AM05 run on ReMo2Mn in F-43m (remark: not the ground state) finished: density of states within about 0.2 eV of the Fermi level = 1.091 states/eV per atom, mean Fermi velocity = 2.376 10⁵ m/s, spin polarisation near the Fermi level = 53.55 %, largest spin moment on one atom = 2.182 μB
PBEsol run on pseudocubic Si3P4 in P-43m (remark: without LO-TO splitting) finished: highest zone-center phonon frequency = 506 cm⁻¹ [measured: Si3P4 (P-43m): highest zone-centre phonon 494 cm⁻¹ (nanostructure, infrared absorption)]
HSE06 run on NbVO5 in P4/nmm, at 6 GPa finished: calculated band gap = 3.17 eV
MS0 run on Li2SiSSe2 in Imm2 finished: hole mass (harmonic mean over directions) = 0.764 m_e
HSE06 run on MgThN2 in Pmmn finished: calculated band gap = 1.91 eV
HSE06 run on SrAlSn in P-6m2 finished: formation energy = -0.45 eV per atom
rVV10 run on TiPtS2Se2 in P3m1, -2% uniaxial strain along [1-100] (remark: without LO-TO splitting) finished: highest zone-center phonon frequency = 317 cm⁻¹
r2SCAN+D3(BJ) run on Zr4P2Se3S in Pm, -0.75% uniaxial strain along [100] (remark: doubtful) finished: density of states within about 0.2 eV of the Fermi level = 0.337 states/eV per atom
SevenNet-l3i5 (machine-learned potential) run on Sc2AuCu in Fm-3m finished: volume = 18.6 Å³ per atom
PBEsol run on TaW3Mo4 in Pmmm finished: shear modulus (Hill average) = 134.3 GPa, Young's modulus (Hill average) = 348.8 GPa, Poisson's ratio (Hill average) = 0.299, longitudinal speed of sound in a polycrystal = 5.629 km/s, transverse speed of sound in a polycrystal = 3.016 km/s, elastic Debye temperature = 400.5 K
r2SCAN run on Cd4S2SeTe in R3m, uniaxially strained by -0.75% along [1-100] finished: lowest optical phonon at the zone centre (negative if imaginary) = 23.98 cm⁻¹
PBEsol+DMFT run on MgHfRhGa in F-43m finished: largest lasting moment of a d shell in the paramagnet = 0.077 μB, largest instantaneous moment of a d shell = 1.179 μB, mass enhancement of the quasiparticles = 1.051
PBEsol0 run on Ba4N2FBr in R-3m finished: bulk modulus = 50 GPa
AM05 run on Mg3Hf3Cu3Zn2In in Imm2 (remark: doubtful: it includes the strain energy of another functional's geometry) finished: energy of mixing from MgHfCuZn and MgHfCuIn in the F-43m structure = -0.643 meV/atom
PBEsol run on HgSn4SeTe4 in I4mm, on the lattice of PbSn4SeTe4 (remark: doubtful) finished: density of states within about 0.2 eV of the Fermi level = 0.309 states/eV per atom
r2SCAN run on Rb2TiCl4Br2 in I4/mmm, (001) in-plane biaxial strain of +2.4% finished: volume = 30.2 Å³ per atom
PBEsol run on Sr2PdPtGe6 in Amm2 finished: volume = 20.2 Å³ per atom
r2SCAN run on aluminum, uniaxially strained by -2.4% along [111] finished: resistivity times mean free path, ρλ (in the basal plane) = 5.238 10⁻¹⁶ Ω m², resistivity times mean free path, ρλ (along c) = 5.817 10⁻¹⁶ Ω m²
rev-vdW-DF2 run on PtN2O2 in R-3m, at 3 GPa finished: calculated band gap = 1.71 eV
rVV10 run on ZrPt2S2Se4 in C2/m finished: formation energy = -0.73 eV per atom
HSE06 run on LaYO3 in P3m1, -2.25% biaxial strain in the (0001) plane, other dimensions held finished: calculated smallest direct gap = 5.991 eV
Tersoff (force field) run on wurtzite gallium arsenide finished: lowest optical phonon at the zone centre (negative if imaginary) = 95.74 cm⁻¹
PBEsol run on gallium bismuthide in P4/nmm finished: highest zone-centre vibration of the computed cell = 147.9 cm⁻¹
PBEsol run on Zn3SSeTe in Cm, +2.25% shear, axes [001] and [010] finished: calculated band gap = 1.05 eV